| Crystal | Symmetry | System | Theory | Remark | Result | measured |
|---|---|---|---|---|---|---|
| trigonal Zn2SeTe | P3m1 | - | r²SCAN | - | hole mass (harmonic mean over directions) 0.312 m_e | - |
| LaCoIrGe2 | I-4m2 | - | PET-OMat-S (machine-learned potential) | without LO-TO splitting | highest zone-center phonon 257 cm⁻¹ | - |
| rhombohedral Na2MnSnBr6 | R3 | - | PBEsol | - | formation energy -1.17 eV per atom | - |
| orthorhombic Al3PAsSb | Imm2 | - | r²SCAN | - | lattice constant a 4.083 Å; lattice constant b 4.084 Å; lattice constant c 17.32 Å; density 3.549 g/cm³; mean distance to the nearest neighbour 2.470 Å | - |
| rhombohedral BeHgS2 | R3m | - | PET-OMAD-S (machine-learned potential) | - | bulk modulus 69 GPa | - |
| Sc3SbGa4O12 | P2 | - | MACE-MPA-0+D3(BJ) (machine-learned potential) | doubtful: the cell and its end members may not have kept one structure | energy of mixing from ScGaO3 and SbGaO3 in the Pcca structure 9.862 meV/atom | - |
| monoclinic Fr2K4I4BrCl | Cm | - | rSCAN | - | calculated band gap 4.06 eV | - |
| K3MoO3F3 | R3 | - | MACE-MPA-0 (machine-learned potential) | - | shear modulus (Hill average) 13.76 GPa; Young's modulus (Hill average) 34.74 GPa; elastic constant C11 48.16 GPa; elastic constant C12 19.78 GPa; elastic constant C13 14.23 GPa; elastic constant C33 32.45 GPa | - |
| CsCl-type CoGa | - | - | MS-PBEl | - | density of states within about 0.2 eV of the Fermi level 0.615 states/eV per atom; mean Fermi velocity 2.308 10⁵ m/s | - |
| tetragonal TiAg2 | P4/nmm | - | EAM (force field) | - | bulk modulus 98 GPa | - |
| trigonal CoIr2Si6 | P-3m1 | - | SCAN | - | formation energy -0.54 eV per atom | - |
| orthorhombic MgZn3S4 | Amm2 | - | PET-OMat-S (machine-learned potential) | - | mean lattice thermal conductivity at 300 K 9.196 W/(m K); mean lattice thermal conductivity at 300 K with a single isotope of each element 9.446 W/(m K) | - |
| C5Ge2Si3 | Imm2 | - | PET-MAD-S 1.6 (machine-learned potential) | - | volume 12.7 Å³ per atom | - |
| α-Bi2O3 | P21/c | -0.8% biaxial strain in the (001) plane | PBEsol | - | lowest optical phonon at the zone centre (negative if imaginary) 41.63 cm⁻¹; mean electronic relative permittivity 6.930; long-wavelength refractive index (mean over directions) 2.633 | unstrained Bi2O3 (α (bismite), P21/c): refractive index 2.42 (at 589 nm) |
| tetragonal Mg2Cd2ZnTe5 | I-4m2 | - | PBEsol | - | elastic Debye temperature 176.6 K | - |
| triclinic Ba2SrGa3 | P-1 | - | PET-OMAD-S (machine-learned potential) | - | volume 36.4 Å³ per atom | - |
| trigonal GaAlPN | P3m1 | - | PBEsol | - | bulk modulus 110 GPa | - |
| rhombohedral Nb2Mn3Si | R-3m | - | WC | - | density of states within about 0.2 eV of the Fermi level 1.041 states/eV per atom; spin polarisation near the Fermi level 47.63 %; largest spin moment on one atom 0.960 μB | - |
| monoclinic Bi4As2SeS3 | Cm | - | PBEsol0 | - | energy of mixing from Bi2AsS2 and Bi2AsSe2 in the C2/m structure 4.149 meV/atom | - |
| orthorhombic BaCd2Ge2 | Fmmm | - | PBEsol | - | volume 24.3 Å³ per atom | BaCd2Ge2 (I4/mmm): volume 25.03 Å³/atom (298 K, diffraction) |
| monoclinic PtAu3 | C2/m | - | PBEsol | - | lattice constant a 4.925 Å; lattice constant b 2.844 Å; lattice constant c 9.529 Å; density 19.85 g/cm³; mean distance to the nearest neighbour 2.833 Å; mean distance from Pt to its 12 nearest neighbours 2.838 Å | - |
| cubic NbNiCo4 | F-43m | - | r²SCAN | doubtful | volume 12.0 Å³ per atom | - |
| monoclinic Li2MgZrSe4 | P2/m | - | PBEsol | without LO-TO splitting | highest zone-center phonon 309 cm⁻¹ | - |
| LiIn2SbS2 | I-4m2 | - | LAK | doubtful | hole mass (harmonic mean over directions) 0.264 m_e | - |
| tetragonal Pt4Ni6LiAu | I4/mmm | - | HSE12s | - | magnetic moment 0.63 μB per atom | - |
| tetragonal Sr4CdS5 | I4/mmm | - | HSE06 | - | electron effective mass 0.34 electron masses | - |
| trigonal Pt7Ni2 | P-31m | - | EV93 | - | magnetic moment 0.43 μB per atom | - |
| trigonal BaNiBiO6 | P312 | - | r²SCAN | - | magnetic moment 0.11 μB per atom | - |
| trigonal Nb2CuCS2 | P3m1 | - | TPSS | - | formation energy -0.71 eV per atom | - |
| monoclinic MoSSe | Cm | ε_biax = +1.5% in the (100) plane | r²SCAN+D3(BJ) | - | volume 19.6 Å³ per atom | - |
| cubic VFeCoAl | F-43m | - | PBEsol | - | density of states within about 0.2 eV of the Fermi level 0.812 states/eV per atom; mean Fermi velocity 1.695 10⁵ m/s; spin polarisation near the Fermi level 78.31 %; largest spin moment on one atom 0.585 μB | - |
| orthorhombic Ti2HfN3 | Immm | - | PET-OMat-S (machine-learned potential) | without LO-TO splitting | highest zone-center phonon 569 cm⁻¹ | - |